Calculated properties

Crystal & Symmetry & System & Theory & Remark & Result & observed \\
\hline
SnGe$_2$N$_4$ & No. 74 & carbon substituting for nitrogen (C$_{\mathrm{N}}$) (next to 3 Ge and 1 Sn), 1/16 substitution & r2SCAN & - & computed widest gap near the Fermi level 0.504 eV; computed gap between filled and empty levels 0.000 eV & - \\
YTaO$_4$ (yttrium orthotantalate) & No. 4 & - & LDA & doubtful: it includes the strain energy of another functional's geometry & energy of formation -3.60 eV per atom & YTaO4 (M' monoclinic, P2/c): formation enthalpy = -2067 kJ/mol (powder, 298 K, oxide melt solution calorimetry with literature oxide enthalpies) \\